DFT results

Ba3CoNb2O9 (space group P-3m1)
functional: GGA-PBEsol
V/N: 13.3 Å^3/atom

LaHBrI (space group P-3m1, #164)
functional: HSE06+D3(BJ)
computed electronic band gap: 4.20 eV

MoCr₂InB₄ (space group Pmmm, #47)
functional: r²SCAN+rVV10
average DOS within approximately ±0.2 eV of the Fermi level: 0.484 states/eV per atom

beta-NaFeO2-type MgSiN₂, P = 6 GPa
functional: HSE
a-axis lattice constant: 5.208 Å
b lattice parameter: 6.393 Å
c-axis length: 4.922 Å
density ρ: 3.259 g/cm3
average distance from each atom to its closest neighbor: 1.805 Å
smallest first-neighbour distance of magnesium: 2.043 Å
measured: MgSiN2 (Pna21): a = 5.271, b = 6.469, c = 4.984 Å (10 K, time-of-flight neutron powder diffraction, on the paper's own axes); MgSiN2 (Pna21) at ambient pressure: density 3140 kg/m³ (ceramic, 300 K)

MnAl6Ge2 (space group P-62m)
functional: GGA-PBEsol
average DOS within approximately ±0.2 eV of the Fermi level: 0.385 states/eV per atom
GH: 50.99 GPa
E_VRH: 129.5 GPa
single-crystal elastic constant C11: 173.3 GPa
single-crystal elastic constant C12: 68.12 GPa
single-crystal elastic constant C13: 60.56 GPa

Ru₂As₂TeSe (space group P-1, #2), fixed Fe₂As₂TeSe cell
functional: GGA-PBEsol
electron effective mass: 0.85 m_0

ScNi₃Ga₂ (space group P6₃/mmc, #194), ε_[0001] = -3%, uniaxial
functional: BLYP
average DOS within approximately ±0.4 eV of the Fermi level: 0.508 states/eV per atom

HfTi₂O₆ (space group C2/m, #12)
functional: GGA-PBEsol
E_f: -3.25 eV atom⁻¹

CaCoNi₂Ga₄ (space group R-3m, #166), -0.75% (10-10) biaxial strain
functional: GGA-PBEsol
ΔE vs. the undeformed cell: 0.903 meV per atom
mean in-plane normal stress in the tension-positive convention: -0.971 GPa

BeMgGe₂As₄ (space group I-42m, #121)
functional: r²SCAN
E_f: -0.26 eV atom⁻¹

Cs₂AgPbBr₅Cl (space group I4mm, #107)
functional: HSE03
average DOS within approximately ±0.2 eV of the Fermi level: 0.135 states/eV per atom

BaMgCu (space group P4/nmm), -2% biaxial strain in the (001) plane
functional: OFR2
average DOS within approximately ±0.2 eV of the Fermi level: 0.747 states/eV per atom